formula & symmetry & system & method & remark & result & lab value \\
\hline
Mg₃Cd₃Se₂Te₄ & #156 & - & DFT-HSE06 & - & heat of formation -0.90 eV per atom & - \\
AgAu₃Pb & #15 & - & DFT-r2SCAN & doubtful: it relaxed to a cell whose proportions differ from the given one's by over 8% & lowest q = 0 optical phonon frequency ν_opt (minus sign if imaginary) 20.68 cm^-1 & - \\
CH₃Br & #36 & - & r2SCAN-L & - & average electron effective mass 0.85 mₑ & - \\
K₂Ga₂IBr₅ & #1 & - & DFT-PBEsol & doubtful & mean high-frequency relative permittivity 5.354; direction-averaged n(0) 2.314 & - \\
AlCo & #62 & - & DFT-PBEsol & - & heat of formation -0.38 eV per atom & AlCo (Pm-3m): formation enthalpy = -0.572 eV/atom (298 K) \\
Pb2ZrTiO6 & P4/mmm & - & DFT-r2SCAN & doubtful & average electron effective mass 0.82 mₑ & - \\
Sc₄PtNi₂Sn & #166 & - & r2SCAN+rVV10 & - & volume per atom 17.7 Å3/atom & - \\
Bi₂FeScO₆ & #123 & - & OFR2 & - & net spin moment 0.18 μ_B/atom & - \\
NiPd₃Au₃Al & #40 & - & SG4 & doubtful: it includes the strain energy of another functional's geometry & energy relative to the C2/c ordering -14.44 meV/atom & - \\
SnWS4 & P-4m2 & - & DFT-r2SCAN & - & density of states within about 0.4 eV of the Fermi energy 0.303 states/eV per atom & - \\
Li₂HgSiS₂Se₂ & #42 & - & DFT-HSE06 & - & heat of formation -0.90 eV per atom & - \\
Ta₂NbMo₃ & #139 & ε_biax = -2.25% in the (001) plane & DFT-PBEsol & - & density of states within about 0.4 eV of the Fermi energy 0.668 states/eV per atom; strain energy Es 25.05 meV/atom; ⟨σ∥⟩ (tension positive) -10.91 GPa & - \\
CuPdCo2O4 & P2/m & - & SevenNet-l3i5 (machine-learned potential) & without LO-TO splitting & ω_max(Γ) 593 cm^-1 & - \\
Ba₂TlNbO₆ & #148 & uniaxial strain ∥ [0001]: +1.6% & DFT (LDA) & doubtful & directionally averaged hole effective mass (harmonic mean) 0.692 mₑ & - \\
Sr₂Au₃AlSi₄ & #115 & - & SevenNet-l3i5 (machine-learned potential) & - & heat of formation -0.50 eV per atom & - \\
MnFe₃Ni₁₂ & #123 & - & DFT-PBEsol & - & stiffness matrix element C13 176.5 GPa; stiffness matrix element C33 317.4 GPa; stiffness matrix element C44 153.5 GPa; max. atomic spin moment ms 3.208 Bohr magnetons; VRH Poisson's ratio 0.284; longitudinal wave velocity of the polycrystalline aggregate 6.404 km s⁻¹ & - \\
MoCo₅ & #65 & - & SevenNet-l3i5 (machine-learned potential) & - & heat of formation -0.03 eV per atom & - \\
tetragonal perovskite strontium tin oxide & - & uniaxial strain ∥ [110]: -3.6% & DFT-HSE06 & - & volume per atom 13.0 Å3/atom & unstrained SrSnO3 (Pnma): volume = 13.07 Å³/atom (diffraction) \\
Sn2Cd2S3Te & P4mm & - & MACE-MPA-0 (machine-learned potential) & - & volume per atom 25.9 Å3/atom & - \\
CrPt₂Ni & #119 & - & PBEsol+DMFT & - & largest local d moment surviving at long times in the paramagnet 2.481 Bohr magnetons; maximum equal-time d-shell moment 3.068 Bohr magnetons & - \\
La₃Pt₂O₇ & #139 & - & MACE-MPA-0 (machine-learned potential) & - & lowest q = 0 optical phonon frequency ν_opt (minus sign if imaginary) -161.4 cm^-1 & - \\
Mg3VAl9Si5 & P-62m & - & DFT-PBE & - & net spin moment 0.00 μ_B/atom & - \\
Ru₂NiSi₂ & #107 & - & DFT (LDA) & doubtful: the average over energy may be far from the value at the Fermi level itself, and can even change the other way & density of states within about 0.2 eV of the Fermi energy 0.805 states/eV per atom & - \\
Fe₄Rh₅Zn & #123 & - & TASK & - & density of states within about 0.2 eV of the Fermi energy 0.419 states/eV per atom; degree of spin polarisation around EF -66.93 %; max. atomic spin moment ms 3.554 Bohr magnetons & - \\
Zr₃TaPt₄Pd₈ & #139 & - & DFT-PBEsol & - & density of states within about 0.4 eV of the Fermi energy 0.781 states/eV per atom & - \\
Ag₅Si & #38 & - & DFT-r2SCAN & - & density of states within about 0.2 eV of the Fermi energy 0.294 states/eV per atom & - \\
PbHg₂ZnTe₄ & #82 & - & DFT (LDA) & doubtful: it includes the strain energy of another functional's geometry & heat of formation -0.14 eV per atom & - \\
V₅Ir & #65 & pressurized to 2 GPa & DFT-PBEsol & - & optical reflectance for 589 nm light 61.88 %; index of refraction n for 589 nm light 3.491; extinction coefficient κ (λ = 589 nm) 4.058; index of refraction n for 193 nm light 1.067; extinction coefficient κ (λ = 193 nm) 2.589 & - \\
LaGaB₂O₆ & #148 & constrained to the YGaB₂O₆ lattice & SevenNet-0 (machine-learned potential) & - & B0 178 GPa & - \\
Mn₄Ir₂Co & #166 & constrained to the Ti₄Ir₂Co lattice & DFT-PBEsol & - & density of states within about 0.2 eV of the Fermi energy 1.249 states/eV per atom; degree of spin polarisation around EF 52.20 %; max. atomic spin moment ms 3.501 Bohr magnetons & - \\
Ag₃TeSe₄ & #65 & uniaxial strain ∥ [001]: +1% & DFT-r2SCAN & - & d_max from Te to its first coordination shell 2.811 Å & - \\
GeHfO₃ & #99 & - & DFT-HSE06 & doubtful: two programs disagree under PBEsol & volume per atom 13.6 Å3/atom & - \\